When LaLiSb₂O₇ (I4̄m2) is calculated with PET-OMat-S (machine-learned potential), the bulk modulus is 70 GPa.
Experimentally, Pt (Fm-3m) has a bulk modulus of 280 GPa. When platinum (Fm3̄m) is calculated with GGA-PBEsol, the bulk modulus is 284 GPa.
When B₆N₅Sb (Cm) is calculated with GFN1-xTB (tight binding) (remark: doubtful: the cell is unstable against strain in DFT), the bulk modulus is 241 GPa.
When Ga3Sb2P5 (R3m) is calculated with PET-OMAD-S (machine-learned potential), the bulk modulus is 66 GPa.
We ran GGA-PBEsol on cubic perovskite barium zirconate and found that its bulk modulus is 163 GPa.
We ran GGA-PBEsol on GaAlAsSb (R3m) and found that its bulk modulus is 58 GPa.
In experiments on TiO2 (I41/amd), the bulk modulus is 179 GPa (anatase, single crystal, 298 K, high-pressure single-crystal X-ray diffraction). When anatase TiO2 (I41/amd) is calculated with GFN1-xTB (tight binding), the bulk modulus is 126 GPa.
We ran optB88-vdW on BiSbSe₃ (P2₁/m) and found that its bulk modulus is 32 GPa.
When In5GaP5Sb (P3m1) is calculated with r²SCAN, the bulk modulus is 63 GPa.
We ran GGA-PBEsol on RuAl (Pm3̄m) (keeping the HfRu lattice) and found that its bulk modulus is 66 GPa.
Measurements on WO3 (P21/c) find a bulk modulus of 27 GPa. We ran GGA-PBE on tungsten trioxide (Pm3̄m) and found that its bulk modulus is 235 GPa.
We ran MACE-MPA-0 (machine-learned potential) on WZn₃N₄ (Pmc2₁) and found that its bulk modulus is 99 GPa.